| crystal | space group | lab value | method | result |
|---|---|---|---|---|
| CdZnSeS | P3m1 | Cd0.5Zn0.5S0.5Se0.5 (wurtzite, P63mc): band gap 2.43 eV (film, 300 K, optical transmission) | GW (G0W0 from r2SCAN) | calculated least direct gap 2.54 eV; quasiparticle weight at valence top 0.78; quasiparticle weight at conduction bottom 0.81; calculated band gap with spin-orbit coupling 2.46 eV; calculated least direct gap with spin-orbit coupling 2.46 eV |
| Na2(SH)I | P21/m | - | r²SCAN | shear modulus 10.1 GPa; Young's modulus 26.0 GPa; Poisson ratio 0.28; density 2.91 g/cm³; hydrostatic bulk modulus 20.0 GPa; universal anisotropy index 0.32 |
| La2Rh4Sn3Sb | P-4m2 | - | r²SCAN | states at Fermi level with spin-orbit coupling 0.55 per eV per atom |
| orthorhombic ZnCl2 | - | - | r2SCAN+rVV10 | mean Bader basin volume (Zn) 12.3 Å³; mean Bader basin volume (Cl) 30.1 Å³ |